| compound | space group | system | experimental value | method | remark | result |
|---|---|---|---|---|---|---|
| ordered Mg0.5Zn0.5O | #8 | (010) face, slab thickness = 8.2 Å | - | DFT-LDA | doubtful: it includes the strain energy of another functional's geometry | γ_surf 1.4 J/m² |
| WSiGe | #65 | substitutional Sb impurity at the Si site, 1 in every 12 substituted | - | DFT-LDA | - | unit-cell parameter a 4.602 Å; unit cell dimension b 8.016 Å; lattice parameter c 4.602 Å; average distance from the dopant site to its 10 nearest neighbors 2.742 Å; per-atom volume change ΔV/V_0 1.929 % |
| marshite (CuI) | - | - | volume = 27.74 Å³/atom (diffraction) | DFT (PBEsol) | - | mean atomic volume 26 Å^3/atom |
| HfSn2S5Se | Cm | sheet, 2 layers | - | PBE+D3(BJ) | - | ⟨d_NN⟩ 2.568 Å; thickness d from the bottommost to the topmost atom 9.036 Å; mean interlayer d-spacing 5.912 Å |